compound, space group, case, measured, functional, result
tetragonal TlBiTe2 (thallium bismuth telluride), #141, -, -, r2SCAN+rVV10, net spin moment 0.00 μ_B/atom
tetragonal Ti2Rh intermetallic, #139, -, -, "r2SCAN, from the Fermi surface", average Drude plasma frequency 3.98 eV
orthorhombic PbI2 (lead iodide), #58, -, "PbI2 (P-3m1): density = 6.12 g/cm³ (specific gravity), cohesive energy = 1.97 eV per atom", r2SCAN+rVV10, ρ 5.84 g/cm3; E_hull (compound itself excluded from the hull) 42 meV/atom; cohesive energy E_c 2.69 eV/atom
Hf2CuGaSb2, P-4m2, -, -, r2SCAN+rVV10, volume per atom 20.5 Å³ per atom
monoclinic Bi2InAlSe6 (bismuth indium aluminum selenide), #6, -, -, optB86b-vdW, formation energy from the elements -0.50 eV/atom
ScZr, Pmmn, -, -, "PBEsol, Reuss's bound at 300 K", Reuss-averaged bulk modulus at 300 K (PBEsol) 76 GPa
orthorhombic Cs2AgSb (cesium silver antimonide), #63, -, -, HSE, "calculated smallest direct band-gap energy E_g,dir 1.75 eV"
monoclinic ClF6HK2, #14, -, -, "HSE06, of the electrons alone, at long wavelengths", birefringence Δn 0.052; refractive index 1.394
hexagonal CaZnSi (calcium zinc silicide), #187, -, -, r²SCAN, ρ(300 K) 33.4 μΩ·cm
orthorhombic SrBr2·H2O, #62, -, -, HSE, "calculated smallest direct band-gap energy E_g,dir 5.62 eV; calculated E_g (with SOC) 5.49 eV"
hexagonal ArAs2, #194, -, -, r2SCAN+rVV10, net spin moment 0.00 μ_B/atom
monoclinic Ba2GeP2, #14, -, -, r2SCAN+rVV10, static dielectric constant κ 16.8
TlSe-type KInS2, I4/mcm, -, -, "r2SCAN, fully quasi-harmonic", "α_V/3 at 300 K (r2SCAN, full QHA) 28.9 ppm/K"
trigonal Ba3Bi2ZrO9 (barium bismuth zirconium oxide), #158, -, -, r²SCAN, volume per atom 16.0 Å³ per atom
tetragonal ZnV2MoO9 (zinc vanadium molybdenum oxide), #85, -, -, "r2SCAN, of the electrons alone, at long wavelengths", refractive index 2.125; birefringence Δn 0.364
PdBe5, F-43m, -, -, r²SCAN, net spin moment 0.00 μ_B/atom
cubic LiMg2Au intermetallic, #225, "wavelength: 633, thickness: 10", -, GGA-PBEsol, a* 25; CIE 1976 colour parameter b* 17; chroma C* 30; solar absorptance of a flat surface 23 %; visible light transmission (VLT) at 10 nm film thickness 66 %; spectral bandwidth of optical hyperbolicity 0.00 eV
cubic TlPb3 intermetallic, #221, -, -, anisotropic Eliashberg theory in PBEsol, superconducting transition temperature from anisotropic Eliashberg theory 4.3 K
Na6CdTe4, P63mc, -, -, r2SCAN+rVV10, volume per atom 30.8 Å³ per atom
rhombohedral NaLiBi2Te4 (sodium lithium bismuth telluride), #166, -, -, r²SCAN, volume per atom 31.5 Å³ per atom
orthorhombic ScReAl intermetallic, #74, -, -, GGA-PBEsol, calculated band gap E_g 0.00 eV
monoclinic BaMo2As2 (barium molybdenum arsenide), #8, -, -, r2SCAN+rVV10, volume per atom 26.1 Å³ per atom
orthorhombic CsAgBr2 (cesium silver bromide), #63, -, volume = 33.86 Å³/atom (diffraction), r²SCAN, volume per atom 34.4 Å³ per atom
orthorhombic CaPdAlSi (calcium palladium aluminum silicide), #63, -, -, GGA-PBEsol, formation energy from the elements -0.73 eV/atom